Task: estimate the PET-OMat-S (machine-learned potential) result for C15 ScAl₂ (biaxially strained by +3% in the (001) plane).
Answer: lowest optical-branch frequency at the BZ center (negative for an imaginary mode) 146.3 cm⁻¹

Task: estimate the DFT (PBE) result for PtCo3Si4 (space group Amm2) (+1% biaxial strain in the (010) plane).
Answer: average DOS within approximately ±0.2 eV of the Fermi level 0.464 states/eV per atom, spin polarization around the Fermi energy -32.08 % and largest atomic spin magnetic moment 0.588 μ_B

Task: estimate the DFT (PBE) result for Ho₂Cr₁₅Ga₂B₃ (space group R3̄m, No. 166).
Answer: a 8.769 angstrom and unit cell dimension c 12.77 angstrom

Task: estimate the MACE-MPA-0 (machine-learned potential) result for Sn₃SiO₈ (space group R3̄, No. 148) (biaxially strained by +1.6% in the (0001) plane).
Answer: strain energy 8.259 meV per atom and half-trace of the in-plane stress tensor (compression negative) 7.702 GPa

Q: What does DFT (r2SCAN) give for TiSi (space group Cmmm, No. 65) (biaxially strained by -1.6% in the (010) plane)?
A: The average volume per atom is 14.3 A^3/atom.

Q: What does PBE+D3(BJ) give for YMoSe₃ (space group P3m1, No. 156) (+0.75% uniaxial strain parallel to [112̄0])?
A: The average DOS within approximately ±0.2 eV of the Fermi level is 0.493 states/eV per atom, the spin polarization around the Fermi energy is 0.23 %, the largest atomic spin magnetic moment is 1.082 μ_B, the strain energy is 0.232 meV per atom and the uniaxial tensile stress (negative in compression) is 0.324 GPa.

Task: estimate the GW (G₀W₀@PBE) result for InAl2N3 (space group P3m1) (on the lattice of InGa2N3).
Answer: calculated lowest direct bandgap 2.091 eV

Task: estimate the HSE06@PBE result for LiInO₂ (space group R3̄m, No. 166) (-0.75% uniaxial strain parallel to [0001]).
Answer: calculated lowest direct bandgap 4.034 eV

Task: estimate the rVV10 result for ScB2N3 (space group C2/m) (on the lattice of AlB2N3).
Answer: mean nearest-neighbour (NN) spacing 1.527 angstrom and average Sc-site bond length (3 nearest neighbors) 2.001 angstrom

Task: estimate the DFT (PBEsol) result for cubic perovskite CsCdF₃ (space group Pm3̄m, No. 221) (biaxially strained by -2.4% in the (001) plane).
Answer: average electron effective mass 0.40 mₑ

Task: estimate the DFT (PBEsol) result for AgAlTe₂ (space group Pm, No. 6) (+3% uniaxial strain parallel to [100]) (remark: doubtful: the average over energy may be far from the value at the Fermi level itself, and can even change the other way).
Answer: average DOS within approximately ±0.4 eV of the Fermi level 0.472 states/eV per atom

Q: What does PBE+D3(BJ) give for AlCl₃ (space group C2/m, No. 12) (biaxially strained by +1% in the (001) plane)?
A: The lowest optical-branch frequency at the BZ center (negative for an imaginary mode) is 111.8 cm⁻¹ and the average ε_∞ is 3.088.

When unstrained Ta2O5 (phase not stated) is measured, the band gap is 4.1 eV (approximate value).
Q: What does PBE0@PBE give for Ta₂O₅ (space group Cmmm, No. 65) (biaxially strained by +2.4% in the (010) plane)?
A: The calculated band gap E_g is 4.42 eV.

When unstrained SnO2 (P42/mnm) is measured, the volume is 11.91 Å³/atom (diffraction).
Task: estimate the DFT (LDA) result for tetragonal rutile SnO₂ (biaxially strained by +0.8% in the (001) plane).
Answer: average volume per atom 11.9 A^3/atom

Q: What does PET-OMAD-S (machine-learned potential) give for Na₂HfMoO₆ (space group R3, No. 146)?
A: The elastic stiffness c44 is 50.55 GPa, the Hill-averaged Poisson ratio is 0.286, the speed of sound (longitudinal, polycrystalline) is 5.966 km s⁻¹, the transverse acoustic velocity v_T in polycrystalline form is 3.265 km s⁻¹ and the Debye temperature from elastic constants is 474.2 K.

Task: estimate the DFT (PBEsol) result for Li₂TaNbO₆ (space group R3, No. 146) (-3% uniaxial strain parallel to [0001]).
Answer: calculated lowest direct bandgap 3.589 eV

Task: estimate the LDA (VWN) result for a sheet of MoZrTaTe6.
Answer: average DOS within approximately ±0.2 eV of the Fermi level 0.627 states/eV per atom and largest atomic spin magnetic moment 0.000 μ_B

Task: estimate the DFT (LDA) result for Cu₂GaAlO₄ (space group P3̄m1, No. 164) (-1% uniaxial strain parallel to [112̄0]).
Answer: average electron effective mass 0.55 mₑ

Q: What does DFT (PBEsol) give for Eu₂Sc₂CAs₂ (space group P6̄m2, No. 187)?
A: The E_f is -0.59 eV/atom.

Q: What does optB88-vdW give for HgCd3S3Se (space group P3m1)?
A: The lowest optical-branch frequency at the BZ center (negative for an imaginary mode) is 25.31 cm⁻¹.

Task: estimate the DFT (PBEsol) result for WMoSi₄ (space group P2, No. 3) (biaxially strained by +3% in the (001) plane) (remark: doubtful).
Answer: strain energy 29.14 meV per atom

Task: estimate the rev-vdW-DF2 result for BaSiN₂ (space group P6̄m2, No. 187).
Answer: ρ 3.519 g/cm³, mean nearest-neighbour (NN) spacing 2.229 angstrom, a 3.861 angstrom, unit cell dimension c 7.070 angstrom and average Ba-site bond length (3 nearest neighbors) 2.229 angstrom

Task: estimate the DFT (r2SCAN) result for W2TiRuO8 (space group Pm).
Answer: calculated band gap E_g 0.00 eV

Task: estimate the GW (G₀W₀@PBE) result for Sn3S2Se4 (space group R3) (at 0.5 GPa).
Answer: calculated lowest direct bandgap 1.329 eV